We ran LDA on wurtzite AlN with Y on 16.7% of the cation sites ((0001) film at -2% biaxial strain, one quasi-random Al40Y8N48 cell) (remark: not checked against measurements) and found that its lattice parameter a is 3.142 Å and its c-axis lattice constant is 5.118 Å. When La-doped polar orthorhombic ZrO2 (Pca2₁) with La on 6.25% of cation sites and charge-compensating vacancies on 1.56% of O sites ((111) film, +1% biaxial strain, one Zr30La2O63 SQS) is calculated with r²SCAN (remark: not checked against measurements), the lattice parameter a is 5.337 Å, the b is 5.120 Å and the c-axis lattice constant is 5.161 Å. When Si,C-codoped wurtzite AlN with 8.33% of the cation sites occupied by Si and 8.33% of the anion sites by C (unstressed, disorder represented by a single Al44Si4C4N44 quasirandom cell) is calculated with LDA (remark: not checked against measurements), the lattice parameter a is 3.089 Å and the c-axis lattice constant is 4.946 Å. We ran r2SCAN+rVV10 on Mg-doped polar orthorhombic ZrO2 (Pca2₁) with Mg on 6.25% of cation sites and charge-compensating vacancies on 3.12% of O sites (unstressed, disorder represented by a single Zr30Mg2O62 quasirandom cell) (remark: not checked against measurements) and found that its lattice parameter a is 5.239 Å, its b is 5.067 Å and its c-axis lattice constant is 5.096 Å. We ran LDA on h-BN-like bulk AlN (layers kept flat) with 8.33 cat.% In overall and alternating In-containing and In-free basal planes (fully relaxed Al44In4N48 supercell) (remark: not checked against measurements) and found that its lattice parameter a is 3.309 Å and its c-axis lattice constant is 4.201 Å. When wurtzite-type AlN with magnesium substituted on 8.33% and zirconium on 8.33% of the cation sites (unstressed, disorder represented by a single Al40Mg4Zr4N48 quasirandom cell) is calculated with HSE06 (remark: not checked against measurements), the lattice parameter a is 3.176 Å and the c-axis lattice constant is 4.997 Å. When wurtzite-type AlN with zinc substituted on 37.5% and molybdenum on 12.5% of the cation sites (unstressed, disorder represented by a single Al24Zn18Mo6N48 quasirandom cell) is calculated with HSE06 (remark: not checked against measurements; only r2SCAN+rVV10 found the lowest electronic state; an electronic state is unsure), the lattice parameter a is 3.219 Å and the c-axis lattice constant is 5.108 Å. When polar o-phase HfO2 with Zr replacing 25% of the cations plane by plane, in adjacent cation planes normal to its b axis (fully relaxed Hf24Zr8O64 supercell) is calculated with PBEsol, the lattice parameter a is 5.235 Å, the b is 5.026 Å and the c-axis lattice constant is 5.049 Å. We ran LDA on Pca2₁ HfO2 with Ba on 6.25% and Mo on 6.25% of the cation sites (unstressed, disorder represented by a single Hf28Ba2Mo2O64 quasirandom cell) (remark: not checked against measurements) and found that its lattice parameter a is 5.210 Å, its b is 5.035 Å and its c-axis lattice constant is 5.055 Å. When wurtzite GaN doped with 8.33% Yb on the cation sites (unstressed, disorder represented by a single Ga44Yb4N48 quasirandom cell) is calculated with HSE06 (remark: not checked against measurements), the lattice parameter a is 3.233 Å and the c-axis lattice constant is 5.211 Å. When layered hexagonal (held flat) Al0.75Sc0.25N with Lu on 8.33% of the cation sites (stress-free, one quasi-random Al32Sc12Lu4N48 cell) is calculated with r2SCAN+rVV10 (remark: not checked against measurements), the lattice parameter a is 3.444 Å and the c-axis lattice constant is 4.319 Å. When HfO2 (polar orthorhombic, Pca2_1) co-doped with Y on 6.25% and Ti on 3.12% of cation sites, with charge-compensating vacancies on 1.56% of the O sublattice (unstressed, disorder represented by a single Hf29Y2TiO63 quasirandom cell) is calculated with r2SCAN+rVV10 (remark: not checked against measurements), the lattice parameter a is 5.231 Å, the b is 5.040 Å and the c-axis lattice constant is 5.069 Å. When Mg/Mo co-doped rocksalt AlN with 25% Mg and 8.33% Mo on the cation sites (unstressed, disorder represented by a single Al32Mg12Mo4N48 quasirandom cell) is calculated with PBEsol (remark: not checked against measurements), the lattice parameter a is 4.145 Å. We ran r²SCAN on baddeleyite-type HfO2 and found that its lattice parameter a is 5.090 Å, its lattice constant b is 5.158 Å, its c lattice constant is 5.266 Å and its angle between the a and c lattice vectors is 99.473 degrees. In experiments on it, a = 5.117, b = 5.175, c = 5.291 Å (on the paper's own axes). When polar orthorhombic (Pca21) ZrO2 with La on 3.12% of the cation sites and Ta on 3.12% of the cation sites (stress-free, one quasi-random Zr30LaTaO64 cell) is calculated with HSE06 (remark: not checked against measurements), the lattice parameter a is 5.283 Å, the b is 5.074 Å and the c-axis lattice constant is 5.100 Å. When layered hexagonal GaN alloyed with Gd (4.17% of the cation sublattice), flat layers imposed (unstressed, disorder represented by a single Ga46Gd2N48 quasirandom cell) is calculated with r²SCAN (remark: not checked against measurements), the lattice parameter a is 3.334 Å and the c-axis lattice constant is 4.764 Å.